DFT results

Calculations on ordered In₀.₇₅Al₀.₂₅As (P3m1) with SevenNet-l3i5+D3(BJ) (machine-learned potential) yield a shear modulus (Hill average) of 22.62 GPa, a Young's modulus (Hill average) of 59.98 GPa, an elastic constant C11 of 89.88 GPa, an elastic constant C12 of 42.45 GPa, an elastic constant C13 of 38.55 GPa and an elastic constant C33 of 97.30 GPa.

Calculations on TaNb₂N₃ (Immm) with LDA yield an energy of formation of -1.39 eV per atom.

Calculations on α-MgCl2 (R-3m) (at 1 GPa) with PBE+D3(BJ) yield a change in volume of -4.212 %.

Calculations on WC-type tungsten mononitride (+1% biaxial strain in the (0001) plane) with PBEsol (remark: without LO-TO splitting) yield a top optical phonon of 480 cm⁻¹.

Calculations on an isolated sheet of SnWO₃ with PBEsol yield a work function of 3.76 eV.

With LDA, we obtain for rock-salt RbBr (Fm-3m) (-1% uniaxial strain along [001]) a hole mass (harmonic mean over directions) of 1.234 m_e.

Calculations on ordered Ge₀.₄Si₀.₆ (C2/m) (+1% biaxial strain in the (001) plane) with LDA yield a calculated smallest direct gap of 0.731 eV.

With PET-OMAD-S (machine-learned potential), we obtain for Ta2O5 (Pbam) a volume of 17.6 Å³ per atom. Experiment gives Ta2O5 (Pmmm) a volume of 12.73 Å³/atom (diffraction).

Calculations on In₂GaAlN₄ (P3m1) (P3m1 order with 30% unlike pairs) with HSE06@PBE yield a calculated band gap of 1.57 eV.

Calculations on Mg₂ZnO₃ (P3̄m1) (-1% uniaxial strain along [0001]) with PBEsol yield a static permittivity of 13.6.

Calculations on InB₃N₂As₂ (Pmm2) with rev-vdW-DF2 yield a volume of 14.6 Å³ per atom.

Calculations on MgCd₂ZnSe₄ (Cm) with PET-OMat-S (machine-learned potential) yield a shear modulus (Hill average) of 17.91 GPa, a Young's modulus (Hill average) of 47.61 GPa, a Poisson's ratio (Hill average) of 0.329, a longitudinal speed of sound in a polycrystal of 3.844 km/s, a transverse speed of sound in a polycrystal of 1.941 km/s and an elastic Debye temperature of 214.6 K.